Simulation summary

Experiment gives unstrained Ga2O3 (C2/m) a volume of 10.44 Å³/atom (273 K, diffraction). Ga2O3 (Pbcn) (-1% uniaxial strain along [001]) was studied in r2SCAN+rVV10, where its volume equals 9 Å³/atom.
Within PBEsol+D3(BJ), antiperovskite Sr₃SnO is found to have a volume of 25 Å³/atom.